Computed values

Formula  Space group  Functional  Remark  Result  experiment
MgSi₂O₅  Pbcn  HSE  -  theoretical least direct gap 6.45 eV  -
Cu₂NiFeS₄  P4̄2m  HSE  -  theoretical least direct gap 0.70 eV  -
Na2Si2O5  P21/c  HSE  -  theoretical least direct gap 6.44 eV  -
SrBi₂O₄  I4/mmm  r²SCANh  -  theoretical least direct gap 1.96 eV; theoretical band gap with spin-orbit coupling 1.34 eV; density 7.49 g/cm³; energy above competing phases 79 meV/atom  SrBi2O4 (C2/m): density = 7.392 g/cm³ (from XRD lattice parameters)
Tl₄ScIn₃S₈  Cc  HSE  -  theoretical least direct gap 2.57 eV  -
SnSe  Pnma  HSE06+D3  -  theoretical least direct gap 0.74 eV; theoretical band gap with spin-orbit coupling 0.19 eV; density 6.53 g/cm³; energy above competing phases -117 meV/atom  smallest direct gap = 1.07 eV (orthorhombic (GeS-type, Pnma), single crystal, 20 K, photoreflectance), band gap = 0.9 eV (approximate), density = 6.18 g/cm³ (orthorhombic distorted rock salt, 300 K)
SbAsTe₃  C2/m  HSE  -  theoretical least direct gap 1.03 eV  -
Sm₂MgZrO₆  P2₁/c  HSE  4f levels left out  theoretical least direct gap 6.17 eV  -
BeAl₂C₂  R3m  r²SCAN  -  theoretical least direct gap 1.96 eV  -
ordered SnTe₀.₅Se₀.₅  R3m  HSE  -  theoretical least direct gap 0.24 eV  -
Ba₃InS₄Cl  I4/mcm  HSE  -  theoretical least direct gap 3.99 eV; theoretical band gap with spin-orbit coupling 3.84 eV  -
LaMgNTe  R3m  HSE06+D3  -  theoretical least direct gap 3.11 eV; density 5.49 g/cm³; energy above competing phases 127 meV/atom  -
Cd₅(SH)₂S₃Br₂  P2₁/m  HSE06+D3  -  theoretical least direct gap 2.04 eV; theoretical band gap with spin-orbit coupling 2.00 eV; density 4.38 g/cm³; energy above competing phases 27 meV/atom  -
Na₂HgSe₂  C2/m  HSE  -  theoretical least direct gap 2.65 eV; theoretical band gap with spin-orbit coupling 2.53 eV  -
Ca₉Sb₂Te₆  P3̄1m  HSE  -  theoretical least direct gap 1.59 eV; theoretical band gap with spin-orbit coupling 1.24 eV  -
CuAlSi₂As₄  Pmn2₁  HSE  -  theoretical least direct gap 0.85 eV; theoretical band gap with spin-orbit coupling 0.70 eV  -
Na₂Zn₁₁S₁₂  P4₂/nmc  HSE  -  theoretical least direct gap 3.17 eV  -
HgCd₄ZnTe₂Se₄  Cm  r²SCAN+rVV10  -  theoretical least direct gap 0.77 eV  -
GdBi11O12(SO3)6  P1  HSE  -  theoretical least direct gap 3.72 eV  -
Sr₃IrO₆  R3̄  HSE  -  theoretical least direct gap 2.22 eV  -
Al₂Si₂O₇  C2/c  HSE  -  theoretical least direct gap 7.19 eV  -
hexagonal LiCdBO₃  -  HSE  -  theoretical least direct gap 4.20 eV  -
Hf2WO6F2  Cmm2  HSE  -  theoretical least direct gap 3.58 eV; theoretical band gap with spin-orbit coupling 3.54 eV  -
ordered CuGaW₁.₅Mo₀.₅O₈  P1  HSEsol  -  theoretical least direct gap 1.82 eV; theoretical band gap with spin-orbit coupling 1.73 eV; density 7.65 g/cm³; energy above competing phases 32 meV/atom  -